Crystal; Space group; System; Method; Remark; Result; experiment
AlInTe3; P63/mmc; -; PET-OMat-S (machine-learned potential); -; lowest optical phonon at the zone centre (negative if imaginary) -80.87 cm⁻¹; -
NiO; R-3m; -; PBE+U; -; "shear modulus (Hill average) 108.2 GPa; Young's modulus (Hill average) 274.7 GPa; elastic constant C11 339.6 GPa; elastic constant C12 128.3 GPa; elastic constant C13 133.1 GPa; elastic constant C33 324.4 GPa"; shear modulus = 89.5 GPa (trigonal, single crystal, 300 K, Hill average from single-crystal constants, ultrasonic pulse), Young's modulus = 231.9 GPa (single crystal, 298 K, Voigt-Reuss-Hill average of measured pseudocubic elastic constants)
Mg2HgO3; Immm; -; DFT (PBE); -; "density 7.066 g/cm³; mean distance to the nearest neighbour 2.125 Å; lattice constant a 3.170 Å; lattice constant b 4.513 Å; lattice constant c 9.763 Å; mean distance from the Hg site to its 6 nearest neighbours 2.401 Å"; -
Be12Hf; I4/mmm; -; PET-OMat-S (machine-learned potential); -; formation energy -0.2 eV per atom; -
3C-germanium carbide; -; under biaxial strain of +3% in the (001) plane, other dimensions fixed; DFT (PBEsol); -; electron effective mass 0.33 electron masses; -
CuHP2O6; R32; -; PBE+D3(BJ); doubtful; density of states within about 0.2 eV of the Fermi level 0.112 states/eV per atom; -
TaTiBa2O6; P4/mmm; ε_biax = -2% in the (001) plane; DFT (PBEsol); -; volume 13 Å³ per atom; -
SnMgO2; P4mm; -; vdW-DF2; -; formation energy -2.1 eV per atom; -
ordered Ge0.2Si0.8; R3m; +2% [0001] uniaxial strain; Tersoff (force field); -; "energy relative to the unstrained cell 4.179 meV/atom; uniaxial stress, positive in tension 3.256 GPa"; -
Ge3Si3P4As2; -; ultrathin sheet, biaxial in-plane strain ε = +1%; DFT (PBEsol); -; "mean distance to the nearest neighbour 2.326 Å; height between the outermost atoms 4.940 Å; shortest distance from Si to its first shell of neighbours 2.265 Å; longest distance from Si to its first shell of neighbours 2.415 Å"; -
ordered Hf0.5Ti0.5NbN2; P2/m; -; DFT (PBEsol); -; "shortest distance from Nb to its first shell of neighbours 2.189 Å; longest distance from Nb to its first shell of neighbours 2.233 Å"; -
HfTiZr2O8; P-42m; -1.5% uniaxial strain along [001]; DFT (PBEsol); doubtful; hole mass (harmonic mean over directions) 2.242 m_e; -
CaZnF4; I41/amd; -; DFT (PBEsol); -; computed band gap 4.3 eV; -
MoZrSi4; P2; ε_biax = +1.6% in the (010) plane; DFT (r2SCAN); -; volume 15 Å³ per atom; -
ordered Mg0.5Zn0.5O; P3m1; ordered P3m1 structure with 17% unlike-atom pairs; MACE-MPA-0 (machine-learned potential); -; energy relative to the P3m1 order with 33% unlike pairs 1.649 meV/atom; -
cubic boron monoarsenide; -; -; DFT (PBE); without LO-TO splitting; highest zone-center phonon 680 cm⁻¹; highest zone-centre phonon = 697.7 cm⁻¹ (zinc blende, single crystal, Raman spectroscopy)
W3Zr2N5; R-3m; -; DFT (PBEsol); doubtful: it includes the strain energy of another functional's geometry; formation energy -1.0 eV per atom; -
K2VGe3O9; P63/m; -; PBE+U; -; formation energy -2.2 eV per atom; -
ordered Cd0.5Zn0.5S; Cm; -; RPBE; -; computed smallest direct gap 1.726 eV; -
C3Si5; R3m; -; SevenNet-0 (machine-learned potential); -; formation energy 0.2 eV per atom; -
Zr3O; P6322; -0.5% [11-20] uniaxial strain; DFT (PBE); -; "density of states within about 0.2 eV of the Fermi level 0.708 states/eV per atom; energy relative to the unstrained cell 0.185 meV/atom; uniaxial stress, positive in tension -0.631 GPa"; -
Ni2PtFe; Pmm2; -; RPBE; -; volume 13 Å³ per atom; -
ordered SnS0.8Te0.2; I4/m; -; SevenNet-l3i5 (machine-learned potential); without LO-TO splitting; highest zone-center phonon 178 cm⁻¹; -
Hg3S2Te; P3m1; -; DFT (LDA); -; lowest optical phonon at the zone centre (negative if imaginary) 15.80 cm⁻¹; -